Computed values

| Crystal | Symmetry | System | Method | Remark | Result | lab value |
|---|---|---|---|---|---|---|
| Ba2OCl2 | Cmmm, No. 65 | - | DFT-PBE | - | volume 29.2 Å³ per atom | - |
| VNbC2 | P-6m2 | - | DFT-PBEsol | - | density of states within about 0.2 eV of the Fermi level 0.844 states/eV per atom; mean Fermi velocity 2.868 10⁵ m/s; spin polarisation near the Fermi level 0.77 %; largest spin moment on one atom 0.374 μB | - |
| HfZnCu2Se4 | I-42m, No. 121 | - | PET-MAD-S 1.6 (machine-learned potential) | - | shear modulus (Hill average) 14.89 GPa; Young's modulus (Hill average) 41.55 GPa; elastic constant C11 77.66 GPa; elastic constant C12 67.15 GPa; elastic constant C13 57.27 GPa; elastic constant C33 78.14 GPa | - |
| BaSe | P6_3/mmc, No. 194 | under a pressure of 0.5 GPa, starting symmetry P63/mmc | HSEsol | - | calculated smallest direct gap 2.728 eV | BaSe (phase not stated) at ambient pressure: smallest direct gap 3.66 eV (2 K, at X) |
| Au2LiCsCl6 | I-4m2, No. 119 | at 4.5 gigapascals | SevenNet-0 (machine-learned potential) | - | volume 25.6 Å³ per atom | - |
| RuCo2Si6 | P-3m1 | - | DFT-PBE | - | density of states within about 0.2 eV of the Fermi level 0.350 states/eV per atom | - |
| SrPd2As2 | I4/mmm | at 8 GPa | DFT (LDA) | - | density of states within about 0.2 eV of the Fermi level 0.343 states/eV per atom | - |
| Hg3SSeTe | P3m1, No. 156 | - | Stillinger-Weber (force field) | - | volume 28.7 Å³ per atom | - |
| greenockite (CdS) | - | - | HSE06@PBE | - | calculated smallest direct gap 2.114 eV | band gap 2.4 eV (bulk) |
| AlBN2 | Pmc2_1, No. 26 | uniaxial strain ∥ [100]: +2% | DFT (LDA) | - | calculated smallest direct gap 4.724 eV | - |
| sinoite (Si2N2O) | - | uniaxial strain ∥ [100]: +2.4% | DFT (LDA) | - | calculated smallest direct gap 4.726 eV | - |
| Al2SnGeO6 | R3, No. 146 | (0001) in-plane biaxial strain of -1.2% | DFT-PBEsol | - | hole mass (harmonic mean over directions) 1.500 m_e; energy relative to the unstrained cell 4.306 meV/atom; mean in-plane stress, positive in tension -5.344 GPa | - |
| Mo2W | P-3m1, No. 164 | (0001) in-plane biaxial strain of +2.4% | r²SCAN+rVV10 | - | volume 16.1 Å³ per atom | - |
| ordered Ge0.25Si0.75O2 | C2/m, No. 12 | (100) in-plane biaxial strain of +3% | r²SCAN+D3(BJ) | - | hole mass (harmonic mean over directions) 1.380 m_e | - |
| PbSiC2 | P3m1, No. 156 | (10-10) in-plane biaxial strain of -0.5% | DFT-PBE | - | lattice constant c 5.681 Å; density 7.561 g/cm³; mean distance to the nearest neighbour 1.981 Å; shortest distance from Pb to its first shell of neighbours 2.191 Å; longest distance from Pb to its first shell of neighbours 2.314 Å; strain normal to the (10-10) plane 0.226 % | - |
| MnCoCu2O4 | I-4m2, No. 119 | (001) in-plane biaxial strain of +0.5% | MACE-MPA-0 (machine-learned potential) | doubtful: it relaxed to a cell whose proportions differ from the given one's by over 8% | energy relative to the unstrained cell 0.412 meV/atom; mean in-plane stress, positive in tension 1.311 GPa | - |
| GeSi2 | C2/m, No. 12 | (001) in-plane biaxial strain of -1.5% | DFT-PBEsol | without LO-TO splitting | highest zone-center phonon 513 cm⁻¹ | - |
| Hf3SnO8 | P4/mmm | - | GLLB-SC | - | electron effective mass 0.46 electron masses | - |
| Cu2O | R-3m, No. 166 | - | PET-OMAD-S (machine-learned potential) | - | volume 21.3 Å³ per atom | Cu2O (Pn-3m): volume 12.97 Å³/atom (diffraction) |
| Na2ReSe4 | P-62m | - | AM05 | doubtful: it includes the strain energy of another functional's geometry | formation energy -0.37 eV per atom | - |
| SiC | P3m1, No. 156 | - | SevenNet-0 (machine-learned potential) | - | volume 10.5 Å³ per atom | SiC (R3m): volume 10.35 Å³/atom (diffraction) |
| Mo2NbTaS8 | Imm2, No. 44 | - | PBE+D3(BJ) | - | calculated band gap 0.00 eV | - |
| CoPd | P-3m1, No. 164 | (0001) in-plane biaxial strain of -2% | SevenNet-0 (machine-learned potential) | not the ground state | volume 13.2 Å³ per atom | - |
| Bi2S3 | - | 2D form | PBE0@PBE | - | ionization energy 7.21 eV | - |
| AlB2-type HfB2 | - | - | DFT-r2SCAN | - | lowest optical phonon at the zone centre (negative if imaginary) 447.4 cm⁻¹ | - |
| ordered VSe0.5S0.5 | C2/m, No. 12 | - | PW91 | - | density of states within about 0.2 eV of the Fermi level 0.996 states/eV per atom | - |
| BiSnInAg9 | Amm2, No. 38 | - | DFT-PBEsol | - | density of states within about 0.4 eV of the Fermi level 0.286 states/eV per atom | - |
| ordered Hf0.5Zr0.5O2 | Pc, No. 7 | (001) in-plane biaxial strain of -2.4% | DFT-PBEsol | - | longest distance from Zr to its first shell of neighbours 2.208 Å; strain normal to the (001) plane 1.711 % | - |
| ZrTiPb2O6 | P4/mmm, No. 123 | - | DFT-r2SCAN | - | volume 13.3 Å³ per atom | - |
| NiRuSi2 | P2_1, No. 4 | (100) in-plane biaxial strain of +0.8% | DFT (LDA) | - | lowest optical phonon at the zone centre (negative if imaginary) 142.8 cm⁻¹ | - |
| AuAg2In3 | Amm2 | -1% uniaxial strain along [100] | DFT-PBE | - | density of states within about 0.2 eV of the Fermi level 0.285 states/eV per atom | - |
| Rh3Li | Imm2, No. 44 | (100) in-plane biaxial strain of +0.8% | DFT-PBE | - | lattice constant a 2.666 Å; lattice constant b 8.721 Å; lattice constant c 4.718 Å; density 9.557 g/cm³; mean distance to the nearest neighbour 2.615 Å; shortest distance from Rh to its first shell of neighbours 2.600 Å | - |